[rev-vdW-DF2] cubic BN (space group No. 225): formation energy = 0.39 eV per atom [expt.: BN (phase not stated): formation enthalpy -254.4 kJ/mol (298 K)]
[r2SCAN] Al2InGaO6 (space group P-6m2): calculated smallest direct gap = 2.423 eV
[LDA (VWN)] 2H-WS₂ (space group No. 194): mean electron effective mass = 0.56 electron masses
[PBE] orthorhombic ordered Sn₀.₅Si₀.₅O₂ (space group No. 51): volume = 22.6 Å³ per atom
[SCAN] tetragonal Al₄CuRu (space group No. 123): density of states within about 0.2 eV of the Fermi level = 0.326 states/eV per atom
[PBE] rhombohedral Ru₃NbO₈ (space group No. 148), -2.4% uniaxial strain parallel to [11̄00]: lattice constant c = 8.618 Å, density = 7.311 g/cm³, mean distance to the nearest neighbour = 2.004 Å, shortest distance from Nb to its first shell of neighbours = 2.014 Å, longest distance from Nb to its first shell of neighbours = 2.041 Å, mean transverse strain = 0.777 %
[r2SCAN] hexagonal Pb₂RbPBr₂ (space group No. 187), biaxially strained by +2% in the (0001) plane, cell otherwise fixed: lowest optical phonon at the zone centre (negative if imaginary) = 27.83 cm⁻¹
[MACE-MPA-0 (machine-learned potential)] rhombohedral ZrSiO₄ (space group No. 166) (remark: doubtful: the cell is unstable against strain in DFT): elastic constant C11 = 257.7 GPa, elastic constant C12 = 204.8 GPa, elastic constant C13 = 212.0 GPa, elastic constant C33 = 359.1 GPa, elastic constant C44 = 205.4 GPa
[GW (G₀W₀@PBE)] trigonal LuLaO₃ (space group No. 156), biaxially strained by +1.5% in the (0001) plane, cell otherwise fixed (remark: doubtful): calculated smallest direct gap = 5.541 eV [expt.: unstrained LuLaO3 (perovskite, Pnma): optical gap 5.6 eV]
[r2SCAN] SiO2 (space group P6222), +1% biaxial strain in the (10-10) plane: lattice constant c = 5.600 Å, density = 2.410 g/cm³, mean distance to the nearest neighbour = 1.612 Å, shortest distance from Si to its first shell of neighbours = 1.611 Å, longest distance from Si to its first shell of neighbours = 1.615 Å, strain normal to the (10-10) plane = -1.037 % [expt.: unstrained SiO2 (β-quartz, P6222): a = 5.01, c = 5.446 Å, density 2.53 g/cm³ (high-temperature form)]
[PBEsol] rhombohedral Cd₂Li₂NP (space group No. 160): volume = 15.4 Å³ per atom
[GLLB-SC] orthorhombic Pb₂MgSe₂Te (space group No. 44), (010) biaxial strain, ε = +1.5%: calculated smallest direct gap = 1.532 eV
[MACE-MPA-0 (machine-learned potential)] LiH (space group Fm-3m): volume = 8.0 Å³ per atom [expt.: volume 8.45 Å³/atom (diffraction)]
[GW (G₀W₀@PBE)] rhombohedral ordered In₀.₅Ga₀.₅N (space group No. 160): calculated band gap = 0.81 eV [expt.: In0.5Ga0.5N (alloy, wurtzite, P63mc): band gap 1.75 eV (film, 295 K, optical absorption)]
[SCAN] orthorhombic NbHf₂TiO₈ (space group No. 47), (100) biaxial strain, ε = -1.2%: largest spin moment on one atom = 0.414 μB
[PBE] Ba2PCl (space group R-3m): calculated band gap = 1.13 eV
[HSE06@PBE] GaAlAsSb (space group P3m1), -0.8% uniaxial strain along [0001]: calculated band gap = 0.74 eV
[rev-vdW-DF2] 2H graphite (C), (0001) biaxial strain, ε = -1%: energy relative to the unstrained cell = 7.127 meV/atom, mean in-plane stress, positive in tension = -13.12 GPa
[PBEsol] HfSi2CGe2 (space group P3m1): density of states within about 0.2 eV of the Fermi level = 0.409 states/eV per atom
[r2SCAN] orthorhombic WTiO₅ (space group No. 31): formation energy = -2.66 eV per atom
[PBE] monoclinic CrNaO₂ (space group No. 12): mean distance from the Na site to its 6 nearest neighbours = 2.369 Å
[PET-OMAD-S (machine-learned potential)] orthorhombic Cs₂TeSe₂ (space group No. 36), +1.6% uniaxial strain parallel to [010]: energy relative to the unstrained cell = 0.736 meV/atom, uniaxial stress, positive in tension = 0.410 GPa
[PET-OMat-S (machine-learned potential)] WMoN2 (space group P-3m1), -2% biaxial strain in the (0001) plane: volume = 9.8 Å³ per atom
[r2SCAN+D3(BJ)] trigonal Ga₂AlIn₃P₆ (space group No. 157), (0001) biaxial strain, ε = +2%: lowest optical phonon at the zone centre (negative if imaginary) = 68.55 cm⁻¹
[PBEsol] orthorhombic Ta₂O₅ (space group No. 59), +1.5% uniaxial strain parallel to [001] (remark: doubtful): hole mass (harmonic mean over directions) = 2.286 m_e
[PBEsol] cubic pyrochlore AgSbO₃: volume = 13.6 Å³ per atom [expt.: volume 13.44 Å³/atom (298 K, diffraction)]
[HSE06@PBE] rhombohedral ordered Mg₀.₅Zn₀.₅O (space group No. 166), -2% uniaxial strain parallel to [0001]: calculated band gap = 4.58 eV [expt.: Mg0.5Zn0.5O (alloy): band gap 4.5 eV (film, metastable solid solution)]
[PBEsol] CsCl-type CsBr (space group Pm-3m): volume = 36.5 Å³ per atom
[PBE+D3] CaSi6 (space group Cmcm): volume = 18.2 Å³ per atom
[LDA] hexagonal ordered InGa₀.₅Al₀.₅O₃ (space group No. 187), +3% uniaxial strain parallel to [112̄0]: mean transverse strain = -1.031 %
[PBE] rhombohedral SnCSi₆ (space group No. 160), biaxially strained by +1.5% in the (0001) plane, cell otherwise fixed (remark: doubtful): density of states within about 0.2 eV of the Fermi level = 0.085 states/eV per atom
[PBE+D3(BJ)] trigonal Mg₄H₂O₅ (space group No. 164), +1.5% uniaxial strain parallel to [11̄00]: mean transverse strain = -0.278 %